Calculated properties

HSE06@PBE gives MgCN2 (space group I-42d) a calculated bandgap energy of 5.37 eV.

PET-OMat-S (machine-learned potential) gives Hf5Tl2N3 (hafnium thallium nitride) (space group R-3m) (remark: without LO-TO splitting) a maximum zone-center phonon frequency (no LO-TO splitting) of 516 cm-1.

SevenNet-l3i5 (machine-learned potential) gives intermetallic MnIn2Al6 (space group P-62c) an E_form of 0.06 eV atom⁻¹.

HSE predicts that Ba2MnSe4 (barium manganese selenide) (space group Fmmm) (uniaxially strained by -3% along [100], zero transverse strain) (remark: not the ground state) has a largest atomic spin magnetic moment of 3.781 Bohr magnetons.

r²SCAN predicts that Ca3Sc3Si2TaO14 (space group P321) has an E_form of -3.46 eV atom⁻¹.

r²SCAN gives Pd6Au5Cd (space group P2/m) a Voigt–Reuss–Hill shear modulus of 29.55 GPa, a Hill Young's modulus EH of 83.37 GPa, a ν (Hill average) of 0.411, a polycrystalline longitudinal elastic wave velocity vl of 3.644 km/s, a vt (polycrystal) of 1.417 km/s and a Debye temperature ΘD from the average sound velocity of 188.6 K.

r²SCAN gives intermetallic Ti3MoPd2 (space group P-3m1) (16 GPa) a D(E) averaged from about 0.4 eV below to about 0.4 eV above EF of 0.888 states/eV per atom.

GGA-PBEsol gives A15 Cr3Ru an average volume per atom of 12.0 Å³ per atom.

PET-MAD-S 1.6 (machine-learned potential) gives CaInCl6 (calcium indium chloride) (space group Fm-3m) a Voigt–Reuss–Hill shear modulus of 12.06 GPa, a Hill Young's modulus EH of 31.48 GPa, an elastic modulus C11 of 70.54 GPa, an elastic modulus C12 of 5.07 GPa, an elastic modulus C44 of 5.23 GPa and a ν (Hill average) of 0.305.

r²SCAN predicts that PbVO3 (lead vanadium oxide) (space group P4/mmm) has an average volume per atom of 11.5 Å³ per atom. As measured, PbVO3 (P4mm) has a volume of 13.49 Å³/atom (293 K, diffraction).

GGA-PBEsol gives ordered Ta8CuAuAl0.5Ga1.5 (space group I422) (4.5 GPa) an average volume per atom of 16.4 Å³ per atom.

MACE-MPA-0 (machine-learned potential) gives Ca2RuAgO6 (space group R3) an average volume per atom of 14.5 Å³ per atom.

r²SCAN gives intermetallic CoCu3 (space group Cmcm) (parallel magnetic moments) a D(E) averaged from about 0.4 eV below to about 0.4 eV above EF of 0.589 states/eV per atom, a spin polarisation of the electronic states near the Fermi level of -44.63 % and a largest atomic spin magnetic moment of 1.937 Bohr magnetons.

rVV10 predicts that LaBiH2I4 (space group C2/m) has a Bi-site bond length averaged over the 3 nearest neighbours of 2.380 Å.

GGA-PBEsol gives L12 Pd3Sn an average volume per atom of 15.7 Å³ per atom. When it is measured, the volume is 15.71 Å³/atom (diffraction).

HSE predicts that In2GeF6 (space group C2/m) (same cell size and shape as In2TiF6) has a calculated bandgap energy of 3.14 eV.

HSE predicts that 15R-ZnS (space group R3m) (+0.75% uniaxial strain along [0001]) has an average volume per atom of 20.1 Å³ per atom. Experiment gives unstrained ZnS (15-layer polytype, R3m) a volume of 19.85 Å³/atom (diffraction).

GGA-PBEsol gives ZrScTi2Ni8Ga4 (space group I4/mmm) an average volume per atom of 12.9 Å³ per atom.

r2SCAN0 predicts that Cu2ZnSiS4 (space group Pmn21) (+3% uniaxial strain along [010]) has a calculated Eg^dir of 3.720 eV. In experiments on unstrained Cu2ZnSiS4 (wurtz-stannite, Pmn21), the smallest direct gap is 3.39 eV (single crystal, E perpendicular to c, extrapolated to 0 K, piezoreflectance).

HSE06+D3 predicts that carbon diselenide (CSe2) (space group Pnma) has a calculated Eg^dir of 3.426 eV.

MEAM (force field) gives TiCo (space group Pm-3m) (-2% biaxial strain in the (110) plane) a strain energy of 12.33 meV per atom and an average of the two in-plane principal stresses (tension taken as positive) of -8.229 GPa.

r²SCAN gives NbMoTi2O8 (space group C222) (-4.5% biaxial strain in the (001) plane, other dimensions held) (remark: doubtful: the average over energy may be far from the value at the Fermi level itself, and can even change the other way) a D(E) averaged from about 0.4 eV below to about 0.4 eV above EF of 0.236 states/eV per atom.

r²SCAN predicts that CuCdGe2As4 (space group I-4) (-2.4% isotropic strain within the (001) plane) has an average volume per atom of 22.8 Å³ per atom.

MACE-MPA-0 (machine-learned potential) predicts that intermetallic NbRu2Al (space group P4/mmm) has an E_form of -0.57 eV atom⁻¹.